With PBE0@PBE, we obtain for Ga3InSe2S2 [P3m1, trigonal] (under uniaxial strain of +3% in the [1-100] direction) a calculated smallest direct gap of 2.101 eV.
Calculations on a two-dimensional structure of Pt3TeS2Se3 (ε_biax = -1% in plane) with PBE0@PBE yield a calculated smallest direct gap of 2.755 eV.
Calculations on cubic double perovskite NbYBa2O6 (under uniaxial strain of -3% in the [111] direction) with DFT-PBE yield a calculated smallest direct gap of 2.924 eV. Measurements on unstrained NbYBa2O6 (Fm-3m) find a band gap of 3.8 eV (powder, diffuse reflectance).
Calculations on a sheet of InS (on the lattice of InSe) with DFT-PBE yield a calculated smallest direct gap of 1.054 eV.